First-principles data

crystal & space group & case & theory & remark & result & experiment \\
\hline
Mn$_{4}$Pd$_{3}$Ni intermetallic & I4/mmm & - & PBEsol & - & net spin moment 2.19 μB/atom & - \\
ZrNb$_{4}$ intermetallic & C2/m & - & PET-OMAD-S (machine-learned potential) & - & lowest optical-branch frequency at the BZ center (negative for an imaginary mode) 75.36 1/cm & - \\
W$_{2}$Ir$_{3}$Co$_{3}$ intermetallic & Pm & - & PET-OMat-S (machine-learned potential) & - & lowest optical-branch frequency at the BZ center (negative for an imaginary mode) 87.83 1/cm & - \\
SrOs2O6 & P63/mcm & - & HSE06 & - & calculated energy gap 0.26 eV & - \\
Mn3CdGe2 & P6/mmm & - & PBEsol & - & lowest optical-branch frequency at the BZ center (negative for an imaginary mode) 34.83 1/cm & - \\
ordered Sc$_{0.2}$In$_{0.6}$Al$_{0.2}$N & R3m & - & PBEsol & - & V/N 14.2 Å³/atom & - \\
A15 PtV$_{3}$ & Pm$\bar{3}$n & pressure: 6 GPa & MEAM (force field) & - & V/N 13.7 Å³/atom & PtV3 (Pm-3n) at ambient pressure: volume = 13.95 Å³/atom (diffraction) \\
ordered PbMgS$_{0.5}$Se$_{1.5}$ & P4mm & pressure: 1.5 GPa & mTASK & - & hole effective mass (harmonic mean over directions) 0.266 mₑ & - \\
KBrCl$_{6}$ & C2/m & - & r2SCAN & - & V/N 31.6 Å³/atom & - \\
BeZnHg3Te5 & Pm, #6 & -3% biaxial strain in the (001) plane & r2SCAN & - & calculated minimum vertical band gap 0.248 eV & - \\
zinc-blende Si$_{0.5}$Ge$_{0.5}$ & - & uniaxial strain ∥ [001]: +1% & OFR2 & - & V/N 21.2 Å³/atom & - \\
RuSi$_{3}$O$_{8}$ & Immm & - & PBEsol & - & V/N 8.5 Å³/atom & - \\
B8N3As4Sb & P3m1 & - & TM & doubtful: it includes the strain energy of another functional's geometry & E$_{f}$ 0.33 eV/atom & - \\
Al$_{4}$CdSb$_{4}$Te & R3m & - & r2SCAN & doubtful: it includes the strain energy of another functional's geometry & E$_{f}$ -0.31 eV/atom & - \\
RbNa2Li3P2 & R-3m & - & HSE06 & - & E$_{f}$ -0.47 eV/atom & - \\
Cu2ZnGeSe4 & Pmn21 & on the lattice of Cu2ZnSiSe4 & r2SCAN & - & optical transition energy (median) 4.223 eV & - \\